ordered Mg0.5Zn0.5O, (110)-oriented film, about 8 Å thick ({100} on the underlying cubic axes), with Ge for the outermost Zn; PBE0@PBE; calculated band-gap energy: 3.7 eV
CdGeI4 (Pm), 2D sheet, 3 layers; HSE06@PBE (remark: doubtful: the step to a band edge, which was taken from another method's bands, may not hold here); calculated band-gap energy: 2.6 eV
TiSnSSe3 (Pm), sheet, 1 layer; PBE+D3(BJ); calculated band-gap energy: 0.0 eV
Mg6SiSnGe(100) surface (Imm2), 4.6 Å film; HSE06; calculated band-gap energy: 0.9 eV
R8 silicon(11-20) surface (R-3), 11.8 Å film, hydrogen-capped; LAK; calculated band-gap energy: 1.1 eV; vs experimental value: bulk Si (diamond-type): band gap = 1.1 eV (indirect)
beta-Ga2O3 (C2/m), (100) surface, 6.0 Å film; HSE06@PBE; calculated band-gap energy: 4.0 eV; vs experimental value: bulk Ga2O3 (β, C2/m): optical gap = 4.7 eV (single crystal, (100) face, UV transmission)
HfCoNiSi2 (I-4m2); PBEsol; calculated band-gap energy: 0.0 eV
Cu3Al (Pmmn); r²SCAN; calculated band-gap energy: 0.0 eV
ordered SnSe0.75S1.25, 2D sheet; PBE0@PBE; calculated band-gap energy: 2.4 eV
antimony telluride (R-3m), 2D sheet, 2 layers; HSE06; calculated band-gap energy: 0.6 eV; vs experimental value: bulk Sb2Te3 (rhombohedral tetradymite-type, R-3m): band gap = 0.26 eV (4.2 K, tunnelling spectroscopy)
SrCaO2 (P-6m2), (11-20) surface, 5.1 Å film; PBEsol; calculated band-gap energy: 0.9 eV
tetragonal calcium titanate perovskite; PBEsol+U; calculated band-gap energy: 2.6 eV; vs experimental value: CaTiO3 (Pnma): band gap = 3.6 eV (approximate)